crystal  symmetry  system  experiment  functional  remark  result
Zr5VRu4  P4/mmm, No. 123  (110)-oriented surface, 9.1 Å slab  -  DFT (r2SCAN)  doubtful  electronic density of states near the Fermi level (within about 0.2 eV) 0.659 states/eV per atom; DOS spin polarization near EF 4.62 %; maximum site-projected spin moment 2.769 μB
NbW4S8Se2  Cm  sheet, 2 layers  -  DFT (r2SCAN)  -  electronic density of states near the Fermi level (within about 0.2 eV) 0.242 states/eV per atom
In3Al2PSb4  Cm  (010) surface, 8.8 Å film  -  DFT-LDA  -  electron affinity 3.97 eV
Cu2SiS2Se  Imm2, No. 44  -  -  vdW-DF-cx  doubtful  CBM effective mass 0.35 m_0
TlSbO4  Cmmm, No. 65  (100)-oriented surface, 6.9 Å slab  -  DFT (r2SCAN)  -  γ_surf 1.70 J m⁻²
Mg2Zn3S2Te3  R3m, No. 160  (11-20)-oriented surface, 4.2 Å slab  -  DFT (PBEsol)  -  ionization potential (IP) 5.79 eV
Mg4Sc5Al  P4/mmm  (110) surface, 9.9 Å film  -  MACE-MPA-0 (machine-learned potential)  -  γ_surf 1.03 J m⁻²
BaS2  C2/c, No. 15  (010)-oriented surface, 4.7 Å slab  -  SCAN  doubtful: it includes the strain energy of another functional's geometry  γ_surf 0.48 J m⁻²
Mn2CoAl  F-43m  Hg substituting for Al, 1 in 8  -  PBEsol+DMFT  -  highest long-lived on-site d-electron moment in the paramagnetic (PM) phase 3.288 μB; largest instantaneous d-shell moment m_inst 3.509 μB
Ta3Mo2  I4/mmm, No. 139  Mn_Mo, on 1 of 10 sublattice sites  -  r²SCAN+rVV10  -  ΔE_sub 0.33 eV
Ca3Mg4  I4/mmm, No. 139  -  -  r²SCAN-L  -  calculated E_gap 0.00 eV
TiMo2Si2C5  P3m1, No. 156  neutral V_C (site 2 of 5), supercell of 40 atoms  -  DFT (r2SCAN)  -  electronic density of states near the Fermi level (within about 0.4 eV) 0.457 states/eV per atom
Ba2Sr8Mg  C2/m, No. 12  (110)-oriented surface, 18.2 Å slab  -  DFT (PBEsol)  -  calculated E_gap 0.00 eV
AlB3N4  P-43m  Ga substituting for B, 1 in 12  -  mBEEF  -  ΔE_sub 1.73 eV
ZnMoO4  P2/c  Zr substituting for Mo, 1 in 4  undoped ZnMoO4 (P2/c): band gap = 3.17 eV (powder, diffuse reflectance)  vdW-DF3-opt1  -  calculated widest band gap in the vicinity of the Fermi level 2.353 eV; calculated ε(lowest unoccupied) − ε(highest occupied) 0.000 eV
Fe6PdNi5  Cmmm, No. 65  (010)-oriented surface, 5.3 Å slab  -  HSE12s  doubtful: it includes the strain energy of another functional's geometry  γ_surf 1.38 J m⁻²
Nb2Ru7Al5  P2/m, No. 10  neutral Nb_Al (next to 6 Al and 8 Ru), supercell of 28 atoms  -  DFT (r2SCAN)  -  mean outward NN displacement Δr around the defect 0.019 Å; largest displacement of a host atom 0.051 Å
SnS  Amm2, No. 38  Cl_S (4-fold site), on 1 of 12 sublattice sites  -  DFT (r2SCAN)  -  electronic density of states near the Fermi level (within about 0.4 eV) 0.147 states/eV per atom
Zr2AgZn6  P6/mmm  (11-20) surface, 7.6 Å film  -  DFT (r2SCAN)  -  workfunction 4.55 eV
In2O3  R-3  (11-20) surface, 5.5 Å film  -  DFT (PBEsol)  -  γ_surf 1.13 J m⁻²
MoP  P3m1, No. 156  F_P, on 1 of 18 sublattice sites  -  DFT (r2SCAN)  -  unit-cell parameter a 3.216 Å; cell parameter along the c axis 3.208 Å; average distance from the impurity site to the 6 nearest atoms 2.515 Å; volumetric strain based on volume per atom -0.367 %
NiAg2Cu5  R3m, No. 160  Li_Cu (site 2 of 5), 5% Li-doped  -  r²SCAN+rVV10  doubtful  total spin magnetic moment of the cell 1.871 μB
HfZr3N2  Amm2  (010) surface, 15.2 Å film  -  MACE-MPA-0 (machine-learned potential)  -  γ_surf 1.93 J m⁻²
YScSe2  P4/mmm, No. 123  Te_Se (next to 2 Sc and 4 Y), on 1 of 16 sublattice sites  -  DFT (r2SCAN)  -  unit-cell parameter a 4.010 Å; cell parameter along the c axis 5.650 Å; average distance from the impurity site to the 6 nearest atoms 2.970 Å; volumetric strain based on volume per atom 1.657 %